First-principles data

| formula | symmetry | system | observed | theory | remark | surface energy [J/m²] |
|---|---|---|---|---|---|---|
| MoSi2-type Hf2Cu | I4/mmm | (110) surface, 6.6 Å film | - | LDA | - | 2.22 |
| MnCoSn | P63/mmc, hexagonal | (11-20)-oriented surface, 4.3 Å thin film | - | PBEsol | - | 1.34 |
| Ni3IrGe2Si2 | I4mm | (100) surface, 9.3 Å film | - | r2SCAN | doubtful: it includes the strain energy of another functional's geometry | 1.08 |
| AgGaSeTe | P3m1, trigonal | (11-20)-oriented surface, 3.8 Å thin film | - | PET-OMAD-S (machine-learned potential) | doubtful: the cells may differ in a second way, such as a distortion that only some of them made, so their differences needn't come from the stated change | -0.08 |
| fcc Cu | - | (110)-oriented surface, 7.6 Å thin film | Cu (Fm-3m): mean surface energy 1.78 J/m² | PBEsol | - | 1.91 |
| BiSbSe3 | Pnma | (100) surface, 11.6 Å film | - | MACE-MPA-0 (machine-learned potential) | - | 0.05 |
| NiAs-type CrSb | - | (11-20)-oriented surface, 5.9 Å thin film | - | MACE-MPA-0 (machine-learned potential) | - | 0.99 |
| In2AlP2As | Imm2 | (100) surface, 6.2 Å film | - | PET-OMat-S+D3(BJ) (machine-learned potential) | - | 0.89 |
| hcp Pb | - | (0001)-oriented surface, 8.8 Å thin film | Pb (Fm-3m): mean surface energy 0.61 J/m² | MEAM (force field) | - | 0.36 |
| Ti2NbN3 | I4/mmm | (001) surface, 12.8 Å film | - | rVV10 | doubtful: it includes the strain energy of another functional's geometry | 1.64 |
| In6As5Sb | Cm, monoclinic | (010)-oriented surface, 6.5 Å thin film | - | PET-OMAD-S (machine-learned potential) | - | 0.55 |
| Fe2CuNi | P4/mmm, tetragonal | (110)-oriented surface, 7.1 Å thin film | - | EAM (force field) | - | 1.60 |
| geikielite (MgTiO3) | R-3, rhombohedral | (0001)-oriented surface, 4.6 Å thin film | - | PBEsol | - | 1.18 |
| Ta3Ge2Si4 | C2 | (001) surface, 13.3 Å film | - | PBE | - | 1.98 |
| ordered Mg0.5Cd0.25Zn0.25O | R3m, rhombohedral | (11-20)-oriented surface, 7.8 Å thin film | - | LDA+U | doubtful: it includes the strain energy of another functional's geometry | 1.78 |
| CoCuAl | F-43m, cubic | (110)-oriented surface, 5.8 Å thin film | - | r2SCAN | doubtful: it includes the strain energy of another functional's geometry | 1.19 |
| FePt | R-3m, rhombohedral | (11-20)-oriented surface, 9.4 Å thin film | - | PBEsol | - | 2.32 |
| ordered CdSe0.5Te0.5 | P3m1, trigonal | (11-20)-oriented surface, 11.3 Å thin film | - | PBEsol | doubtful: it includes the strain energy of another functional's geometry | 0.23 |
| Pt | Fm-3m, cubic | (110)-oriented surface, 15.2 Å thin film | Pt (Fm-3m): mean surface energy 2.49 J/m² (by extrapolating the liquid's surface tension to 0 K) | r2SCAN+rVV10 | doubtful: it includes the strain energy of another functional's geometry | 2.56 |
| Y2PtZn | P4/mmm, tetragonal | (110)-oriented surface, 7.5 Å thin film | - | PBE | - | 1.06 |
| PtAgCuZn | Pmm2, orthorhombic | (110)-oriented surface, 11.2 Å thin film | - | PBEsol | - | 1.29 |
| CoPtNi | Imm2, orthorhombic | (010)-oriented surface, 3.6 Å thin film | - | PET-OMat-S (machine-learned potential) | - | 2.19 |
| B19 TiPd | - | (110)-oriented surface, 9.6 Å thin film | - | SevenNet-l3i5 (machine-learned potential) | - | 1.31 |
| zinc-blende InN | - | (110)-oriented surface, 10.7 Å thin film | - | PBE | - | 1.26 |
| Pt2Mo-type MoNi2 | Immm, orthorhombic | (110)-oriented surface, 8.4 Å thin film | - | PBEsol | - | 2.54 |
| zinc-blende GaSb | - | (110)-oriented surface, 8.8 Å thin film | - | PBE | - | 0.44 |
| ZrTaB2 | R-3m | (10-10) surface, 3.9 Å film | - | PBE | - | 2.77 |
| ScGe | Cmcm, orthorhombic | (110)-oriented surface, 11.1 Å thin film | - | PW91 | doubtful: it includes the strain energy of another functional's geometry | 1.60 |
| CsReN2F2 | C2/c | (001) surface, 9.2 Å film | - | PET-MAD-S 1.6 (machine-learned potential) | - | 0.12 |
| ErTaO4 | I-4m2, tetragonal | (100)-oriented surface, 8.0 Å thin film | - | SevenNet-l3i5 (machine-learned potential) | - | 0.63 |
| Ni2In3 | P-3m1, trigonal | (10-10)-oriented surface, 11.3 Å thin film | - | SevenNet-l3i5 (machine-learned potential) | - | 0.95 |
| TiNiGe | Pnma | (010) surface, 7.5 Å film | - | SevenNet-l3i5 (machine-learned potential) | - | 1.76 |